* Pb2MnWO6 (space group Fm-3m): r²SCAN highest spin magnetic moment among all atomic sites 4.473 Bohr magnetons
* cubic LaSm₃N₄ (space group Pm3̄m, No. 221), -1.2% uniaxial strain along [110]: HSE06 highest spin magnetic moment among all atomic sites 4.968 Bohr magnetons
* La2Ni2O5 (space group C2/c): r²SCAN highest spin magnetic moment among all atomic sites 1.593 Bohr magnetons
* wolframite-type FeNbO₄, -2% biaxial strain in the (001) plane: PBEsol highest spin magnetic moment among all atomic sites 3.957 Bohr magnetons, strain energy Es 8.958 meV/atom, mean biaxial stress (tension positive) -6.515 GPa
* monoclinic Mg₂MnCl₆ (space group C2/m, No. 12), spins ferromagnetic: r²SCAN highest spin magnetic moment among all atomic sites 4.523 Bohr magnetons
* triclinic C₁₂H₈Br₂CuN₄ (space group P1̄, No. 2): MS-B86bl highest spin magnetic moment among all atomic sites 0.546 Bohr magnetons
* rhombohedral Mn₆Te₅S (space group R3, No. 146), -0.8% uniaxial strain along [11-20]: LDA highest spin magnetic moment among all atomic sites 4.229 Bohr magnetons
* K4NiO4 (space group C2/m), spins alternating (001) planes: HSE06 highest spin magnetic moment among all atomic sites 1.019 Bohr magnetons
* tetragonal SrFeAlSe₄ (space group P4/nbm, No. 125): M06-SX highest spin magnetic moment among all atomic sites 3.942 Bohr magnetons
* BeMn3Te4 (space group P-4m2): EV93 (remark: not the ground state) highest spin magnetic moment among all atomic sites 4.378 Bohr magnetons
* cubic SrCu₃Sn₄O₁₂ (space group Im3̄, No. 204): LDA highest spin magnetic moment among all atomic sites 0.577 Bohr magnetons
* monoclinic NaNiO₂ (space group P2/c, No. 13): PBEsol highest spin magnetic moment among all atomic sites 0.344 Bohr magnetons [measured: NaNiO2 (monoclinic Jahn-Teller distorted layered structure, C2/m): ordered moment 1 μB (powder, for Ni, neutron diffraction)]